Calculated properties

Li5 P1 S1 (No. 123), -0.8% [001] uniaxial strain / r2SCAN / energy relative to the unstrained structure: 0.178 meV per atom / uniaxial tensile stress (negative in compression): -0.503 GPa
Ba2 O6 Rh1 V1 (No. 225) / PBEsol (remark: doubtful: the gap is so narrow that the bands may be inverted) / directionally averaged hole effective mass (harmonic mean): 2.090 m0
Al1 Ge2 Sb1 (No. 122), +0.8% isotropic strain within the (001) plane / r2SCAN / softest optical mode frequency at q = 0 (negative if unstable): 68.42 cm⁻¹
La1 S4 Sc3 (No. 221) / SCAN+rVV10 / computed E_gap: 0.0 eV
Nb6RhAu (Pm-3) / SevenNet-l3i5 (machine-learned potential) / softest optical mode frequency at q = 0 (negative if unstable): 73.01 cm⁻¹
Co1 La1 Ni1 P2 (No. 119), +1% isotropic strain within the (001) plane / HSE06 / atomic volume: 16 A^3/atom
Ti2CoN (Cmcm) / r2SCAN / atomic volume: 11 A^3/atom
Al4 Mg1 Sr1 (No. 191), -1% [112̄0] uniaxial strain / HSE06 / mean density of states in a window of roughly ±0.2 eV centred on E_F: 0.397 states/eV per atom
Al2 Ir1 Pt2 (No. 164) / PET-OMAD-S (machine-learned potential) / Hill shear modulus: 77.71 GPa / E_VRH: 205.5 GPa / elastic modulus C11: 311.4 GPa / elastic modulus C12: 144.6 GPa / elastic modulus C13: 133.2 GPa / elastic modulus C33: 292.2 GPa
Cl1 H4 K5 (No. 71) / DD-PBE0 / computed direct gap E_g,dir: 6.563 eV
B2SbAs (P-4m2) / r2SCAN / calculated density: 5.706 g/cm3 / mean nearest-neighbour distance: 2.149 Å / average bond length from As to its 4 closest atoms: 2.119 Å / average bond length from Sb to its 4 closest atoms: 2.238 Å
Te4 Ti3 Zr3 (No. 38), +2% [100] uniaxial strain / HSE06+D3(BJ) / computed E_gap: 0.0 eV
Br1 Cl2 H3 I3 K3 (No. 1) / HSE06 (remark: doubtful: it includes the strain energy of another functional's geometry) / alloy formation enthalpy from the Pm parent compounds KHClI and KHBrI: 0.075 meV per atom
Ge7 Pb1 Si1 Sn1 (No. 8) / PET-OMAD-S (machine-learned potential) / v_t (polycrystal): 2.264 km/s / Debye characteristic temperature from elastic data: 256.2 K
Mg2 Ni1 (No. 140) / BEEF-vdW / atomic volume: 17 A^3/atom [experiment: Mg2 Ni1 (P6222): volume 17.25 Å³/atom (diffraction)]
V2 W1 (No. 227) / r2SCAN / calculated density: 11.25 g/cm3 / mean nearest-neighbour distance: 2.603 Å / a-axis length: 6.961 Å / average V-site bond length (6 nearest neighbors): 2.461 Å
Mg6 S3 Se2 Te1 (No. 1) / GAM / E_form: -0.9 eV atom⁻¹
ε-Ag₃Sn (No. 59) / r2SCAN / atomic volume: 19 A^3/atom [experiment: volume 18.49 Å³/atom (diffraction)]
Al1 Zn3 (No. 187) / r2SCAN / calculated density: 6.196 g/cm3 / mean nearest-neighbour distance: 2.716 Å / a-axis length: 2.716 Å / c: 9.361 Å / average Zn-site bond length (12 nearest neighbors): 2.756 Å
B1 Ge2 Ru2 Sr1 (No. 123) / r2SCAN / ρ_0λ along c: 17.79 10⁻¹⁶ Ω m²
Ba1 Ca1 O6 Ra1 Se1 (No. 216) / r2SCAN+D3(BJ) / softest optical mode frequency at q = 0 (negative if unstable): 110.6 cm⁻¹ / mean high-frequency relative permittivity: 3.901 / directionally averaged long-wavelength refractive index: 1.975 / birefringence Δn (n_e − n_o): 0.000
Ba1 Pd2 Si1 (No. 166) / PBEsol / softest optical mode frequency at q = 0 (negative if unstable): 59.74 cm⁻¹ / ab-plane electron-phonon resistivity at room temperature: 12.29 uOhm cm / phonon-limited resistivity along the c axis at room temperature: 118.8 uOhm cm / λ: 0.479 / mean free path of electrons at room temperature: 6.486 nm
Cd1 Hg1 Se4 Zn2 (No. 156), 6 GPa / PBEsol (remark: without LO-TO splitting) / top zone-centre optical mode: 255 cm⁻¹
Mg2ZnN2 (C2/m) / r2SCAN (remark: without LO-TO splitting) / top zone-centre optical mode: 687 cm⁻¹
SrYAu2Cu2 (P-3m1) / PBEsol / E_form: -0.5 eV atom⁻¹
Ba2 Mg1 Rh1 (No. 160) / optB88-vdW / mean density of states in a window of roughly ±0.2 eV centred on E_F: 1.000 states/eV per atom / avg. Fermi velocity v_F: 2.614 10⁵ m/s
Mg1 O5 Ti1 Zr1 (No. 36), 2 GPa / r2SCAN / atomic volume: 12 A^3/atom
Pt1 Zn5 (No. 10) / r2SCAN+SOC / mean density of states in a window of roughly ±0.4 eV centred on E_F: 0.243 states/eV per atom
Cd4 S1 Se2 Te1 (No. 115), 2 GPa / HSE06 / ΔV/V_0: -3.668 %
In6NP2As3 (P3m1) / PBEsol (remark: without LO-TO splitting) / top zone-centre optical mode: 487 cm⁻¹
BaScSiF (P4/nmm), +1.5% biaxial strain in the (100) plane, other dimensions held / evGW0@PBEsol / computed direct gap E_g,dir: 1.801 eV
Br1 I2 Lu1 (No. 11), -1.5% isotropic strain within the (010) plane / rVV10 / energy relative to the unstrained structure: 1.397 meV per atom / avg. in-plane stress (+ = tension): -0.470 GPa